Calculated properties

At the HSE06 hybrid DFT level, Cd2K2O3 (P2_1/c) shows a calculated band gap of 1.93 eV.

At the r2SCAN+rVV10 level, S3TeZn4 (Pmn2_1) shows a flatness of the minimum-surface-energy crystal shape of 1.029, a fractional area of the dominant set of symmetry-equivalent faces on the Wulff polyhedron of 20 %, an area-weighted mean surface energy from the Wulff construction of 0.61 J/m² and an E_form (5 nm NP) of -0.722 eV atom⁻¹.

According to GW (G0W0 from r2SCAN), Bi2O5Zr (Pnma) (start: r²SCAN) has a calculated band gap of 2.60 eV.

At the r2SCAN meta-GGA level, Tb2Mg (I4/mmm) shows a bulk modulus B of 38 GPa.

According to r2SCAN meta-GGA, CuHf6N4 (Cmcm) has a ΔHf of -1.47 eV atom⁻¹.

At the r2SCAN meta-GGA level, MoNb8W2 (C2/m) shows a shear modulus of 41 GPa and a Young modulus of 116 GPa.

At the r2SCAN+rVV10 level, the C2N2 (001) surface (Pbca) (against: Si) (remark: about 0.5 eV more on a face of like energy) shows an ionization potential (semilocal DFT) of 8.95 eV and an EA (semi-local DFT) of 4.11 eV.

According to r2SCAN meta-GGA, the Fe4GaMn (11-21) surface (P3m1) has a surface energy σ of 2.09 J/m².

At the r2SCANh level, AlGaN2 (Pna2_1) shows a ΔHf of -1.16 eV atom⁻¹.

According to G0W0 from r2SCAN (with r2SCAN's spin-orbit coupling added), CdBeO2 (I-42d) has a calculated smallest direct gap from G0W0 with spin-orbit coupling of 3.53 eV and a calculated G₀W₀+SOC gap difference Eg(direct) − Eg(fundamental) of 0.11 eV.

According to r2SCAN+rVV10, raspite (O4PbW) has a ΔHf of -2.11 eV atom⁻¹. Experimentally, O4PbW (I41/a) has a formation enthalpy of -1121 kJ/mol (298 K, Kubaschewski's thermochemical tables).

According to RPBE, MoW (Cmmm) has an Ead of O using RPBE of -1.61 eV, an Ead of C using RPBE of 1.12 eV and a ΔE_C* − ΔE_O* (RPBE) of 2.73 eV.

According to r2SCAN meta-GGA, the (011) surface of LuNiRu (Imma) (remark: on (011), with the saddle 0.93 eV below the gas) has a H2O dissociation barrier starting from the gas-phase molecule at the r2SCAN level of 0.00 eV.

At the the study of adsorption in HSE06 (starting from r2SCAN's structures) level, the La2MgMnO6 (10-14) surface (R-3) shows a ΔE_ads(CO) at the HSE06 level of -0.76 eV.

According to r2SCAN meta-GGA, CdSe2Zn (P-4m2) has a bulk modulus B of 58 GPa.

According to r2SCAN meta-GGA, BaLa2O2 (P-3m1) has a net magnetic moment μ of 0.00 Bohr magnetons per atom.